compound & symmetry & case & functional & result & measured \\
\hline
rhombohedral AlBiS$_{3}$ & R3c, #161 & - & PBEsol & ρ$_{calc}$ 5.269 g cm⁻³; mean nearest-neighbor separation 2.458 Å; a-axis lattice constant 6.620 Å; c lattice constant 16.55 Å; mean Al-site bond distance (CN = 6) 2.437 Å & - \\
monoclinic Cu$_{7}$InO$_{4}$ & C2/m, #12 & - & PBE & ρ$_{calc}$ 5.809 g cm⁻³; mean nearest-neighbor separation 1.917 Å; c lattice constant 9.224 Å & - \\
ZrMoGeSi3 & Amm2 & - & PBEsol & ρ$_{calc}$ 6.319 g cm⁻³; mean nearest-neighbor separation 2.692 Å; a-axis lattice constant 4.646 Å; lattice constant b 4.692 Å; c lattice constant 8.294 Å; mean Zr-site bond distance (CN = 10) 2.730 Å & - \\
trigonal S$_{7}$SeSn$_{3}$Zr & P3m1, #156 & - & PBE+D3(BJ) & ρ$_{calc}$ 4.559 g cm⁻³; mean nearest-neighbor separation 2.586 Å; a-axis lattice constant 3.673 Å; c lattice constant 23.41 Å; mean Zr-site bond distance (CN = 6) 2.618 Å & - \\
cubic MnSiV$_{2}$ & Fm$\bar{3}$m, #225 & - & PBEsol & ρ$_{calc}$ 6.371 g cm⁻³; mean nearest-neighbor separation 2.501 Å; a-axis lattice constant 5.777 Å; mean V-site bond distance (CN = 8) 2.501 Å & - \\
C15 CaPt$_{2}$ & Fd$\bar{3}$m, #227 & - & r²SCAN & ρ$_{calc}$ 12.72 g cm⁻³; mean nearest-neighbor separation 2.864 Å; a-axis lattice constant 7.660 Å; mean Pt-site bond distance (CN = 6) 2.708 Å & a = 7.625 Å (MgCu2 type) \\
tetragonal Al$_{3}$HgLa & I4mm, #107 & - & PBE & ρ$_{calc}$ 6.315 g cm⁻³; mean nearest-neighbor separation 2.773 Å; a-axis lattice constant 4.442 Å; c lattice constant 11.21 Å; mean Hg-site bond distance (CN = 5) 2.680 Å & - \\
orthorhombic BaO$_{6}$SrZr$_{2}$ & Amm2, #38 & - & PBEsol & ρ$_{calc}$ 5.808 g cm⁻³; mean nearest-neighbor separation 2.207 Å; a-axis lattice constant 8.308 Å; lattice constant b 5.877 Å; c lattice constant 5.895 Å; mean Zr-site bond distance (CN = 6) 2.081 Å & - \\
rhombohedral B$_{3}$Ga$_{3}$Y & R3m, #160 & - & PBEsol & ρ$_{calc}$ 4.671 g cm⁻³; mean nearest-neighbor separation 1.957 Å; a-axis lattice constant 7.612 Å; c lattice constant 7.023 Å; mean Y-site bond distance (CN = 3) 2.598 Å & - \\
orthorhombic SeF$_{4}$ (selenium tetrafluoride) & P2$_{1}$2$_{1}$2$_{1}$, #19 & - & PBE+D3(BJ) & ρ$_{calc}$ 3.209 g cm⁻³; mean nearest-neighbor separation 1.795 Å; a-axis lattice constant 5.273 Å; lattice constant b 5.707 Å; c lattice constant 10.66 Å; mean Se-site bond distance (CN = 5) 1.944 Å & - \\
cubic ZrTiO$_{4}$ (zirconium titanate) & F$\bar{4}$3m, #216 & - & PBEsol & ρ$_{calc}$ 2.059 g cm⁻³; a-axis lattice constant 8.686 Å; mean Zr-site bond distance (CN = 4) 1.953 Å & ZrTiO4 (orthorhombic, Pbcn): density 5.06 g/cm³ \\
rhombohedral C$_{5}$Nb$_{3}$TiW & R3m, #160 & - & PBEsol & ρ$_{calc}$ 8.909 g cm⁻³; mean nearest-neighbor separation 2.188 Å; a-axis lattice constant 3.113 Å; c lattice constant 38.02 Å; mean Ti-site bond distance (CN = 6) 2.177 Å & - \\
tetragonal O$_{6}$ReW & P4/mmm, #123 & - & PBE & ρ$_{calc}$ 6.973 g cm⁻³; mean nearest-neighbor separation 1.899 Å; a-axis lattice constant 3.813 Å; c lattice constant 7.631 Å; mean Re-site bond distance (CN = 6) 1.900 Å & - \\
orthorhombic MoW & Cmmm, #65 & - & PBEsol & ρ$_{calc}$ 14.97 g cm⁻³; mean nearest-neighbor separation 2.721 Å; a-axis lattice constant 3.139 Å; lattice constant b 4.446 Å; c lattice constant 4.448 Å; mean W-site bond distance (CN = 8) 2.721 Å & - \\
hexagonal GaAs (gallium arsenide) & P6$_{3}$/mmc, #194 & - & PBEsol & ρ$_{calc}$ 6.378 g cm⁻³; mean nearest-neighbor separation 2.662 Å; a-axis lattice constant 3.692 Å; c lattice constant 6.379 Å; mean Ga-site bond distance (CN = 6) 2.662 Å & GaAs (cubic, F-43m): density 5.32 g/cm³ (298 K) \\
InP (indium phosphide) & - & -1.5% biaxial strain in the (001) plane & PBE & ρ$_{calc}$ 4.655 g cm⁻³; mean nearest-neighbor separation 2.566 Å; shortest P–neighbor distance in the first coordination shell 2.566 Å; distance from phosphorus to the furthest atom in its first coordination sphere 2.566 Å; lattice strain perpendicular to the (001) planes 1.566 % & unstrained InP (F-43m): density 4.78 g/cm³ (single crystal, 298 K) \\
monoclinic Br$_{3}$Na$_{4}$Sb$_{3}$ & Cm, #8 & - & PBEsol & ρ$_{calc}$ 3.858 g cm⁻³; mean nearest-neighbor separation 2.848 Å; a-axis lattice constant 8.900 Å; lattice constant b 7.070 Å; c lattice constant 10.36 Å; β angle of the conventional unit cell 113.1 degrees & - \\
hexagonal Co$_{2}$Si (dicobalt silicide) & P6$_{3}$/mmc, #194 & - & PBE & ρ$_{calc}$ 7.576 g cm⁻³; mean nearest-neighbor separation 2.311 Å; a-axis lattice constant 3.887 Å; c lattice constant 4.889 Å; d$_{avg}$ (Co site to first-shell neighbours) 2.488 Å & Co2Si (Pnma): density 7.46 g/cm³ (X-ray) \\
rhombohedral C$_{5}$GeSi$_{4}$ & R3m, #160 & - & PBE & ρ$_{calc}$ 3.758 g cm⁻³; mean nearest-neighbor separation 1.902 Å; a-axis lattice constant 3.126 Å; c lattice constant 38.37 Å; mean Ge-site bond distance (CN = 4) 1.957 Å & - \\
ScLuO3 & R3 & - & r²SCAN & ρ$_{calc}$ 7.010 g cm⁻³; mean nearest-neighbor separation 2.099 Å; a-axis lattice constant 5.497 Å; c lattice constant 29.10 Å & - \\
InS & P63/mmc & - & PBEsol & ρ$_{calc}$ 5.609 g cm⁻³; mean nearest-neighbor separation 2.800 Å; a-axis lattice constant 3.794 Å; c lattice constant 6.975 Å; shortest In nearest-neighbor distance 2.800 Å & InS (Pnnm): density 5.18 g/cm³ \\
cubic Co$_{2}$Hf & Fd$\bar{3}$m, #227 & - & PBEsol & ρ$_{calc}$ 12.74 g cm⁻³; mean nearest-neighbor separation 2.528 Å; a-axis lattice constant 6.760 Å; mean Hf-site bond distance (CN = 16) 2.834 Å & a = 6.898 Å (diffraction) \\
orthorhombic Mo$_{2}$NbSi$_{4}$Ta & Pmmm, #47 & - & PBEsol & ρ$_{calc}$ 8.128 g cm⁻³; mean nearest-neighbor separation 2.544 Å; a-axis lattice constant 3.361 Å; lattice constant b 4.566 Å; c lattice constant 7.697 Å; mean Mo-site bond distance (CN = 12) 2.791 Å & - \\
cubic Co$_{7}$Ge$_{6}$Zr$_{4}$ & Im$\bar{3}$m, #229 & -3% uniaxial strain along [001] & PBE & ρ$_{calc}$ 8.333 g cm⁻³; mean nearest-neighbor separation 2.493 Å; shortest Ge–neighbor distance in the first coordination shell 2.393 Å; distance from germanium to the furthest atom in its first coordination sphere 2.878 Å; average Poisson strain 0.893 % & - \\
trigonal CoGeNa$_{2}$O$_{4}$ & P$\bar{3}$m1, #164 & - & PBEsol & ρ$_{calc}$ 4.043 g cm⁻³; mean nearest-neighbor separation 2.012 Å; a-axis lattice constant 2.984 Å; c lattice constant 12.87 Å; mean Co-site bond distance (CN = 6) 1.941 Å & - \\
cubic SrZn$_{13}$ & Fm$\bar{3}$c, #226 & -2% biaxial strain in the (001) plane & PBEsol & ρ$_{calc}$ 7.403 g cm⁻³; mean nearest-neighbor separation 2.544 Å; shortest Zn–neighbor distance in the first coordination shell 2.466 Å; distance from zinc to the furthest atom in its first coordination sphere 2.935 Å; lattice strain perpendicular to the (001) planes 0.951 % & - \\
Sr4MgTi3O10 & I4/mmm & - & PBEsol & ρ$_{calc}$ 4.875 g cm⁻³; mean nearest-neighbor separation 2.099 Å; a-axis lattice constant 3.942 Å; c lattice constant 29.74 Å; shortest Ti nearest-neighbor distance 1.968 Å & - \\
anti-Ruddlesden-Popper OP$_{2}$Sr$_{4}$ & - & - & r²SCAN & ρ$_{calc}$ 3.838 g cm⁻³; mean nearest-neighbor separation 2.699 Å; a-axis lattice constant 4.814 Å; c lattice constant 16.00 Å; mean P-site bond distance (CN = 9) 3.315 Å & a = 4.794 Å \\
LuTaO4 & P2/c & - & PBE & ρ$_{calc}$ 9.097 g cm⁻³; mean nearest-neighbor separation 1.987 Å; a-axis lattice constant 5.044 Å; lattice constant b 5.775 Å; c lattice constant 5.272 Å; β angle of the conventional unit cell 93.58 degrees & a = 5.237, b = 5.424, c = 5.058 Å (M'-type fergusonite, P2/a, ceramic, P2/a setting, powder XRD, on the paper's own axes); LuTaO4 (phase not stated): density 9.75 g/cm³ \\
rhombohedral Mg$_{4}$SeSnTe$_{4}$ & R3m, #160 & - & PBEsol & ρ$_{calc}$ 5.170 g cm⁻³; mean nearest-neighbor separation 2.918 Å; a-axis lattice constant 4.182 Å; c lattice constant 51.24 Å; mean Mg-site bond distance (CN = 6) 2.935 Å & - \\
hexagonal BiTaTe$_{4}$ & P$\bar{6}$m2, #187 & - & PBE+D3(BJ) & ρ$_{calc}$ 8.817 g cm⁻³; mean nearest-neighbor separation 2.970 Å; a-axis lattice constant 3.682 Å; c lattice constant 14.44 Å; mean Ta-site bond distance (CN = 6) 2.800 Å & - \\
orthorhombic FePd$_{2}$Pt & Fmmm, #69 & spins alternating (010) planes & PBE & ρ$_{calc}$ 13.07 g cm⁻³; mean nearest-neighbor separation 2.719 Å & - \\